* chalcopyrite CuAlS2 [I-42d], ε_[001] = +1%, uniaxial: PBEsol+D3(BJ)+U calculated minimum direct band gap 2.446 eV [expt.: unstrained CuAlS2 (chalcopyrite, I-42d): band gap 3.5 eV (298 K)]
* CrMo2Os6Si3 [Immm], at the lattice parameters of CrMo2Fe6Si3: PBEsol net spin moment 0.10 μB/atom
* NiAuAg2 [R3m]: PET-OMat-S (machine-learned potential) formation enthalpy 0.11 eV/atom
* Ca2Au2AsBi [P3m1]: optB88-vdW density of states N(E) averaged over approximately EF ± 0.2 eV 0.133 states/eV per atom
* ordered In0.25Al0.75As0.5Sb0.5 [R3m]: r2SCAN length of lattice vector a 4.268 Å, cell parameter along the c axis 41.78 Å, ρ 4.452 g cm⁻³, nearest-neighbor distance averaged over all atoms 2.547 Å
* ZrAlC2 [P4/mmm]: LDA elastic constant C13 120.8 GPa, elastic constant C33 353.9 GPa, elastic constant C44 94.96 GPa, Poisson's ratio (Hill) 0.268, vL (polycrystal) 8.268 km s⁻¹, isotropic aggregate VS 4.653 km s⁻¹
* Na2Ag3Br5 [C2/m]: PBEsol Hill-averaged shear modulus GH 11.30 GPa, E_Hill 30.74 GPa, Poisson's ratio (Hill) 0.360, vL (polycrystal) 3.117 km s⁻¹, isotropic aggregate VS 1.456 km s⁻¹
* GaN: PET-MAD-S 1.6 (machine-learned potential) average volume per atom 11.4 A^3/atom [expt.: volume 11.52 Å³/atom (diffraction)]
* LaCo2Ga2 [I4/mmm]: MACE-MPA-0 (machine-learned potential) (remark: without LO-TO splitting) ω_max(Γ) 253 cm^-1
* NbPt6Sn [P4/mmm]: PBEsol lowest Γ-point phonon frequency excluding acoustic modes (imaginary reported as negative) 60.13 cm^-1, ρph(300 K) in the ab plane 74.86 μΩ cm, c-axis electron-phonon resistivity at room temperature 64.17 μΩ cm, electron-phonon coupling parameter 0.528, mean free path of electrons at room temperature 3.128 nm
* Ba2Y2O5 [C2/m], ε_[100] = -3%, uniaxial: MACE-MPA-0 (machine-learned potential) energy relative to the unstrained structure 5.345 meV per atom, uniaxial stress σ (positive in tension) -3.200 GPa
* Pd5Sn7 [I4mm], ε = -4.5% along [100], all other strain components zero: r2SCAN+SOC density of states N(E) averaged over approximately EF ± 0.4 eV 0.327 states/eV per atom
* Fr2CsHF2 [C2/m]: r2SCAN total (electronic + ionic) dielectric constant 9.4
* CsScSeTe [R3m]: MVS (remark: doubtful) harmonic average of the effective mass of holes over crystal directions 0.448 m0
* Mg2Cd5STe6 [R3m], +2.4% biaxial strain in the (0001) plane: r2SCAN (remark: without LO-TO splitting) ω_max(Γ) 358 cm^-1
* LaLuSe2F2 [Amm2]: SOGGA average volume per atom 23.0 A^3/atom